Calculated properties

Q: What does PET-OMat-S (machine-learned potential) give for cubic ReO<sub>3</sub> (+1.5% biaxial strain in the (110) plane)?
A: The softest optical mode frequency at q = 0 (negative if unstable) is 306.9 cm^-1.

Task: estimate the PET-MAD-S 1.6 (machine-learned potential) result for monoclinic AlSc<sub>2</sub>Y<sub>3</sub>N<sub>6</sub> (Cm, No. 8).
Answer: heat of formation -1.85 eV/atom

Q: What does rev-vdW-DF2 give for orthorhombic CuAsH<sub>4</sub> (Cmmm, No. 65) (on the lattice of CuSbH4)?
A: The density of states at the Fermi level is 0.158 states/eV per atom.

Task: estimate the LDA result for KAlZr2O6 (Amm2).
Answer: theoretical energy gap 3.04 eV

Task: estimate the LAK result for CsK (Pm-3m) (-2% biaxial strain in the (001) plane).
Answer: mean atomic volume 94.0 Å^3/atom

Q: What does LDA give for rock-salt BiY?
A: The K<sub>0</sub> is 63 GPa.

Task: estimate the r2SCAN result for cubic Mg<sub>2</sub>Si (Fm-3m, No. 225).
Answer: VRH shear modulus G 51.28 GPa, isotropic Young's modulus in the Voigt–Reuss–Hill (VRH) scheme 119.0 GPa, elastic stiffness constant C<sub>11</sub> 128.6 GPa, elastic stiffness constant C<sub>12</sub> 23.38 GPa and elastic stiffness constant C<sub>44</sub> 50.41 GPa
Measurements on Mg2Si (Fm-3m) find a shear modulus of 47.6 GPa (Voigt average from measured stiffnesses), a Young's modulus of 120 GPa (antifluorite), a C11 of 121 GPa (300 K), a C12 of 22 GPa and a C44 of 46.4 GPa (single crystal, 298 K, adiabatic).

Task: estimate the PBE+D3(BJ) result for rhombohedral ZnSiN<sub>2</sub> (R-3m, No. 166).
Answer: heat of formation -0.73 eV/atom

Task: estimate the r2SCAN result for orthorhombic CdSr<sub>2</sub>GeO<sub>5</sub> (Pmm2, No. 25).
Answer: near-Fermi-level density of states (DOS, window half-width ≈ 0.2 eV) 0.134 states/eV per atom

Task: estimate the SevenNet-l3i5 (machine-learned potential) result for cubic RuCo<sub>7</sub> (Im-3m, No. 229).
Answer: softest optical mode frequency at q = 0 (negative if unstable) -97.92 cm^-1

Task: estimate the PET-OMat-S (machine-learned potential) result for monoclinic Ni<sub>3</sub>PdGeSi<sub>3</sub> (Pm, No. 6).
Answer: K<sub>0</sub> 148 GPa

Task: estimate the PBEsol result for rhombohedral GaInSc<sub>2</sub>O<sub>6</sub> (R-3, No. 148) (R-3 order with 0% unlike pairs).
Answer: mean atomic volume 11.4 Å^3/atom

Task: estimate the PBE result for orthorhombic Zr<sub>3</sub>HfO<sub>8</sub> (Pmm2, No. 25) (+0.5% biaxial strain in the (010) plane).
Answer: mean atomic volume 11.6 Å^3/atom

Task: estimate the CHGNet 0.3.0 (machine-learned potential) result for tetragonal AlScLa<sub>2</sub>O<sub>6</sub> (P4/mmm, No. 123).
Answer: mean atomic volume 12.3 Å^3/atom

Q: What does PET-OMat-S+D3(BJ) (machine-learned potential) give for tetragonal SiSe<sub>2</sub> (P4<sub>2</sub>/mnm, No. 136) (remark: without LO-TO splitting)?
A: The highest phonon wavenumber at q = 0 (without LO–TO splitting) is 390 cm^-1.
Experiment gives SiSe2 (bulk chain structure of edge-sharing tetrahedra, Ibam) a highest zone-centre phonon of 515 cm⁻¹ (Raman).

Task: estimate the PBEsol result for zinc-blende HgSe (F-43m, No. 216) (+2.4% biaxial strain in the (001) plane) (remark: doubtful: differences from other cells or methods may come from unequal k-meshes, smearings or other settings; without LO-TO splitting).
Answer: highest phonon wavenumber at q = 0 (without LO–TO splitting) 125 cm^-1
Measurements on unstrained HgSe (F-43m) find a highest zone-centre phonon of 132 cm⁻¹ (far-infrared reflectivity).